Within r²SCAN, a (0 0 1)-oriented surface of PtPd4Cu4 (space group I4/mmm) (3.7-Å-thick slab) is found to have a ⟨d_NN⟩ of 2.526 angstrom, a film thickness t from the outermost nuclear positions of 1.846 angstrom and a shortest interatomic contact of 2.454 angstrom.
Within LDA, TaW2ReSe8 (space group Pmm2) is found to have an electronic density of states near the Fermi level (within about 0.4 eV) of 0.396 states/eV per atom and a maximum local spin moment of 0.000 Bohr magnetons.
Neutral V_Sn in Y3NiGa3Sn2 (space group P31m) (vs. pure elements, 27 atoms/cell) was studied in HSE (remark: doubtful: it includes the strain energy of another functional's geometry), where its formation energy equals 1.51 eV.
The (100) surface of Y2RhSn (space group P21/m) (5.8 Å film) was studied in GGA-PBEsol, where its work function Φ equals 3.86 eV.
Co3Ni3Cu (space group P63/m) was studied in r²SCAN, where its electronic density of states near the Fermi level (within about 0.4 eV) equals 0.931 states/eV per atom, its near-E_F spin polarization equals -68.79 % and its maximum local spin moment equals 1.996 Bohr magnetons.
Within r²SCAN, Pd substituting for Rh (site 1 of 2) in La8Rh5Co (space group I-4) (1 in 10) is found to have an electronic density of states near the Fermi level (within about 0.4 eV) of 0.578 states/eV per atom.
Within optPBE-vdW, P substituting for As in Sc4AsTe3 (space group Cmmm) (1 in 4) is found to have a substitutional energy of -0.46 eV.
Within r²SCAN, Sn_In in SrMg5In2 (space group Immm) (site fraction 1/6) is found to have a lattice parameter a of 4.552 angstrom, a unit-cell parameter b of 8.526 angstrom, a c of 10.97 angstrom, an average bond length at the dopant site (7 nearest neighbors) of 2.964 angstrom and a change in average atomic volume of -0.272 %.
A (1 1 0)-oriented surface of Ag2SnTe3 (space group Cmc21) (6.7-Å-thick slab) was studied in HSE, where its E_surf equals 0.23 J/m².
Within GGA-PBEsol, the (001) surface of Sr4Ag (space group I4/m) (6.0 Å film) (remark: doubtful) is found to have an electronic density of states near the Fermi level (within about 0.2 eV) of 1.298 states/eV per atom.
A neutral Ti vacancy (site 3 of 3) in Ti7TaC4 (space group R3m) (24-atom cell) was studied in HSE, where its electronic density of states near the Fermi level (within about 0.4 eV) equals 0.376 states/eV per atom.
Zr4TiC5 (space group R-3m) was studied in r²SCAN, where its lattice parameter a equals 3.286 angstrom and its c equals 40.10 angstrom.
Within HSEsol, cubic Laves phase Mg2Th is found to have an electronic density of states near the Fermi level (within about 0.4 eV) of 0.830 states/eV per atom.
Within GGA-PBEsol, AlMgZnSbO6 (space group R3) is found to have an elastic constant C33 of 297.2 GPa, an elastic constant C44 of 89.54 GPa, a highest zone-center phonon frequency of the computed cell of 715.2 cm⁻¹, an energy relative to the composition-weighted average of AlZn2SbO6 and AlMg2SbO6 in their R3 forms of 2.872 meV per atom, a Hill-averaged Poisson ratio of 0.284 and a polycrystalline longitudinal sound velocity of 7.681 km/s.
Within r²SCAN, a (1 1 0)-oriented surface of AgZn4 (space group I4/m) (13.0-Å-thick slab) is found to have a work function Φ of 4.24 eV.
Mg2In9Sn (space group P4/mmm) was studied in HSE, where its electronic density of states near the Fermi level (within about 0.4 eV) equals 0.384 states/eV per atom.
Within PET-OMat-S (machine-learned potential), RhCu2Al3 (space group P-3m1) is found to have an elastic constant C44 of 46.04 GPa, a Hill-averaged Poisson ratio of 0.335, a polycrystalline longitudinal sound velocity of 5.719 km/s, a polycrystalline shear wave velocity of 2.852 km/s and an elastic-constant Debye temperature T_D of 401.5 K.
A (0 1 0)-oriented surface of Ba2GeNAs (space group P21/m) (8.4-Å-thick slab) was studied in LDA, where its calculated direct band gap equals 0.493 eV.
Within r²SCAN, Pd substituting for Pt (site 3 of 4) in WPt9In2 (space group P4/mmm) (1 in 18) is found to have an electronic density of states near the Fermi level (within about 0.4 eV) of 0.485 states/eV per atom.
Neutral Sn_S (site 7 of 8) in HfSn2PtS8 (space group P3m1) (36-atom host supercell) was studied in r²SCAN+rVV10, where its average outward movement of the atoms coordinating the defect site equals 0.087 angstrom and its greatest distance moved by any host atom equals 0.718 angstrom.
Within LDA, W substituting for Sn in kesterite Cu2ZnSnSe4 (space group I-4) (1 in 5) is found to have a net spin magnetisation per cell of 1.926 Bohr magnetons and a maximum local spin moment of 1.237 Bohr magnetons.
La3Li3Bi2Sb2 (space group I-4) was studied in HSE12, where its calculated band gap equals 0.81 eV.
A (1 1 0)-oriented surface of Y4NbN5 (space group I4) (10.6-Å-thick slab) was studied in r²SCAN+SOC, where its work function Φ equals 2.22 eV.
Within WC, Ge_Se (4-fold site) in Bi2Se3O10 (space group C2/c) (site fraction 1/6) is found to have a calculated largest energy gap near the Fermi level of 2.847 eV and a calculated energy gap between occupied and unoccupied states of 0.261 eV.
Within r²SCAN, TaW3Co6 (space group P1) is found to have a density ρ of 14.40 g/cm³, a ⟨d_NN⟩ of 2.365 angstrom, a lattice parameter a of 4.852 angstrom, a unit-cell parameter b of 4.859 angstrom, a c of 6.419 angstrom and an average bond length from Ta to its 8 closest atoms of 2.579 angstrom.
LiBeAs (space group P63mc) was studied in HSE, where its atomic volume equals 13.2 Å3/atom. In experiments on LiBeAs (P4/nmm), the volume is 14.57 Å³/atom (diffraction).
Within MGGAC, a slab model of the (001) surface of RhPt2 (thickness ≈ 12 Å, Ir substituted for the outermost Pt) is found to have a work function Φ of 5.53 eV.
W substituting for Sc (site 2 of 2) in Sc4ZnC2Bi (space group P-6m2) (1 in 16) was studied in WC, where its electronic density of states near the Fermi level (within about 0.4 eV) equals 0.585 states/eV per atom.
Within GGA-PBEsol, La2Sc2BiSb (space group I4mm) is found to have an incompressibility of 65 GPa.
A neutral Zn vacancy in BaZnGa (space group P63/mmc) (24-atom cell) was studied in r²SCAN, where its average outward movement of the atoms coordinating the defect site equals 0.325 angstrom and its greatest distance moved by any host atom equals 0.325 angstrom.
A (10-10)-oriented surface of Cd3S2Se (space group P63mc) (10.9-Å-thick slab) was studied in LDA, where its IP equals 5.94 eV.
Within r²SCAN, a (0 1 0)-oriented surface of TiIr2 (space group Cmmm) (17.7-Å-thick slab) is found to have an electronic density of states near the Fermi level (within about 0.2 eV) of 0.688 states/eV per atom.